{"formula": "Ga2Cd3O6", "sg": "No. 160", "xc": "MACE-MPA-0 (machine-learned potential)", "remark": "without LO-TO splitting", "top zone-centre optical mode [1/cm]": 548}
{"formula": "Hg5MgS6", "sg": "No. 8", "xc": "PET-OMat-S (machine-learned potential)", "remark": "without LO-TO splitting", "top zone-centre optical mode [1/cm]": 316}
{"formula": "ordered AlAs0.5Sb0.5", "sg": "No. 156", "xc": "r2SCAN+D3(BJ)-ATM", "remark": "without LO-TO splitting", "top zone-centre optical mode [1/cm]": 380}
{"formula": "CeRu4P12", "sg": "Im-3", "case": "at 6 GPa", "xc": "r2SCAN meta-GGA", "remark": "without LO-TO splitting", "top zone-centre optical mode [1/cm]": 442}
{"formula": "Ga", "sg": "No. 64", "case": "biaxially strained by +3.6% in the (100) plane", "xc": "SevenNet-l3i5 (machine-learned potential)", "remark": "without LO-TO splitting", "top zone-centre optical mode [1/cm]": 170, "observed": "unstrained Ga (Cmce): highest zone-centre phonon 246 cm⁻¹ (Raman scattering)"}
{"formula": "cassiterite (SnO2)", "xc": "DFT (PBEsol)", "remark": "without LO-TO splitting", "top zone-centre optical mode [1/cm]": 733, "observed": "highest zone-centre phonon 782 cm⁻¹ (rutile, single crystal, B2g)"}
{"formula": "hexagonal-diamond Ge", "case": "uniaxial [11-20] strain of -1%", "xc": "revPBE", "remark": "without LO-TO splitting", "top zone-centre optical mode [1/cm]": 279, "observed": "unstrained Ge (4-layer polytype, P63/mmc): highest zone-centre phonon 299 cm⁻¹ (powder, Raman)"}
{"formula": "RuMo", "sg": "No. 187", "case": "biaxially strained by -1.2% in the (0001) plane", "xc": "DFT (PBE)", "remark": "without LO-TO splitting", "top zone-centre optical mode [1/cm]": 149}
{"formula": "ordered Ge0.1Si0.9", "sg": "No. 82", "xc": "r2SCAN meta-GGA", "remark": "without LO-TO splitting", "top zone-centre optical mode [1/cm]": 511}
{"formula": "Al5In2As7", "sg": "No. 119", "xc": "PET-MAD-S 1.6 (machine-learned potential)", "remark": "without LO-TO splitting", "top zone-centre optical mode [1/cm]": 384}
{"formula": "LiAg2Al", "sg": "P4/mmm", "case": "+1.5% biaxial strain in the (001) plane, other dimensions held", "xc": "MACE-MPA-0 (machine-learned potential)", "remark": "without LO-TO splitting", "top zone-centre optical mode [1/cm]": 314}
{"formula": "NaO3Cl", "sg": "No. 11", "xc": "DFT (PBEsol)", "remark": "without LO-TO splitting", "top zone-centre optical mode [1/cm]": 957, "observed": "NaO3Cl (P213): highest zone-centre phonon 984 cm⁻¹ (Raman)"}
{"formula": "GeBi3SbSe7", "sg": "No. 156", "xc": "rVV10", "remark": "without LO-TO splitting", "top zone-centre optical mode [1/cm]": 183}
{"formula": "ordered Zr0.25Ti0.75Si", "sg": "No. 6", "xc": "MACE-MPA-0 (machine-learned potential)", "remark": "without LO-TO splitting", "top zone-centre optical mode [1/cm]": 390}
{"formula": "ordered Ga0.5Al0.5P", "sg": "No. 156", "xc": "DFT (PBEsol)", "remark": "without LO-TO splitting", "top zone-centre optical mode [1/cm]": 438}
{"formula": "Hf3SSe5", "sg": "No. 156", "case": "4 GPa", "xc": "PET-OMAD-S+D3(BJ) (machine-learned potential)", "remark": "without LO-TO splitting", "top zone-centre optical mode [1/cm]": 327}
{"formula": "Nb3Ru2C2N3", "sg": "No. 38", "xc": "SevenNet-0 (machine-learned potential)", "remark": "without LO-TO splitting", "top zone-centre optical mode [1/cm]": 529}
{"formula": "Al4Ni3", "sg": "No. 12", "xc": "MEAM (force field)", "remark": "doubtful: it relaxed to a cell whose proportions differ from the given one's by over 8%; without LO-TO splitting", "top zone-centre optical mode [1/cm]": 399}
{"formula": "hexagonal diamond Si", "case": "biaxially strained by +1% in the (10-10) plane", "xc": "spline MEAM (force field)", "remark": "without LO-TO splitting", "top zone-centre optical mode [1/cm]": 487, "observed": "unstrained Si (4-layer polytype, P63/mmc): highest zone-centre phonon 516 cm⁻¹ (powder, Raman at room temperature)"}
{"formula": "MgSiAs2", "sg": "No. 33", "xc": "DFT (PBE)", "remark": "without LO-TO splitting", "top zone-centre optical mode [1/cm]": 388}
{"formula": "CsCl-type HgLi", "xc": "DFT (PBEsol)", "remark": "doubtful; without LO-TO splitting", "top zone-centre optical mode [1/cm]": 278}
{"formula": "Zn2SSe", "sg": "R3m", "xc": "DFT-LDA", "remark": "without LO-TO splitting", "top zone-centre optical mode [1/cm]": 318}
{"formula": "NiTiSi", "sg": "No. 216", "xc": "r2SCAN meta-GGA", "remark": "without LO-TO splitting", "top zone-centre optical mode [1/cm]": 342}
{"formula": "wurtzite LaN", "xc": "MACE-MPA-0 (machine-learned potential)", "remark": "doubtful: it relaxed to a cell whose proportions differ from the given one's by over 8%; without LO-TO splitting", "top zone-centre optical mode [1/cm]": 323}